Simulation summary

- Ag2MgSiTe4 (I-4, No. 82): PBEsol formation energy -0.22 eV/atom
- Nb6AlGa (Amm2): SevenNet-0 (machine-learned potential) formation energy -0.16 eV/atom
- NdBiO2Te (P21/m): PBEsol formation energy -1.91 eV/atom
- ordered Hg0.5Mg0.5Se (Cmc21, No. 36): PBEsol formation energy -0.63 eV/atom
- InC4O2F2 (P-1, No. 2): r²SCAN+rVV10 (remark: doubtful: it includes the strain energy of another functional's geometry) formation energy -0.87 eV/atom
- VCrGaC (P63mc, No. 186): r²SCAN+rVV10 formation energy -0.32 eV/atom
- Ta8Ru3Zn (P4/mmm): PBEsol formation energy -0.17 eV/atom
- SnSTe (P21/m): r²SCAN+rVV10 formation energy -0.31 eV/atom
- Fe4Cd3Ge (P4/mmm, No. 123): r2SCAN (remark: doubtful: it relaxed to a cell whose proportions differ from the given one's by over 8%) formation energy 0.31 eV/atom
- TiWPt2Si4 (P2/m): PBEsol formation energy -0.50 eV/atom
- ordered Hg0.5Cd0.5S0.25Te0.75 (Pmmm, No. 47): LDA (remark: doubtful: it includes the strain energy of another functional's geometry) formation energy -0.20 eV/atom
- Cs2KInCl4 (Cm): AM05 (remark: doubtful: it includes the strain energy of another functional's geometry) formation energy -1.63 eV/atom
- La2Pd2In (P4/mbm): r2SCAN formation energy -0.91 eV/atom
- Ru2MoAl7Co (Cm, No. 8): PET-OMat-S (machine-learned potential) formation energy -0.38 eV/atom
- RbZn4P3 (R-3m): r2SCAN formation energy -0.39 eV/atom
- GaAl2BP4 (Imm2, No. 44): MACE-MPA-0 (machine-learned potential) formation energy -0.10 eV/atom
- MnIr2Ga (Fm-3m): PBEsol formation energy -0.31 eV/atom
- molybdenum ditelluride (C2/m, No. 12): optB88-vdW (remark: doubtful: it includes the strain energy of another functional's geometry) formation energy -0.22 eV/atom [experiment: MoTe2 (P21/m): formation enthalpy = -84 kJ/mol (powder, 298.15 K, quoted from O'Hare and Hope)]
- Ba2MgF6 (I4/mmm, No. 139): r²SCAN+D3(BJ) (remark: doubtful: it includes the strain energy of another functional's geometry) formation energy -4.08 eV/atom
- Ta2AuNiCu2In2 (P-4m2, No. 115): SevenNet-l3i5 (machine-learned potential) (remark: doubtful: it relaxed to a cell whose proportions differ from the given one's by over 8%) formation energy 0.01 eV/atom
- Ta4RhSn (I422, No. 97): LDA formation energy 0.04 eV/atom
- cadmium aluminate (P-42m, No. 111): MS-PBEl formation energy -2.32 eV/atom [experiment: CdAl2O4 (phase not stated): formation enthalpy = -458.8 kcal/mol (298 K)]
- silver gallium oxide (P3m1, No. 156): HSE06 (remark: doubtful: it includes the strain energy of another functional's geometry) formation energy -1.22 eV/atom
- Ta3Ir4Co (P4/mmm, No. 123): SOGGA formation energy -0.39 eV/atom
- Ti2Fe2Rh2ZnAl (P-4m2): PBEsol formation energy -0.60 eV/atom
- Ni5PbAs (P4/mmm): r2SCAN formation energy -0.02 eV/atom
- Cs2SrSnGeSe4 (Cm): PBEsol formation energy -1.05 eV/atom
- Au2CuSn4 (R-3m, No. 166): BEEF-vdW formation energy -0.06 eV/atom
- Ni2Cu7 (Immm, No. 71): optPBE-vdW (remark: doubtful: it includes the strain energy of another functional's geometry) formation energy 0.04 eV/atom
- rutile stannic oxide: vdW-DF-cx (remark: doubtful: it includes the strain energy of another functional's geometry) formation energy -1.88 eV/atom [experiment: formation enthalpy = -581 kJ/mol (cassiterite, 298 K)]
- La2Co17 (R-3m, No. 166): HSE06 (remark: doubtful: it includes the strain energy of another functional's geometry) formation energy -0.06 eV/atom
- Co3Ni7 (C2/m, No. 12): PBEsol formation energy 0.00 eV/atom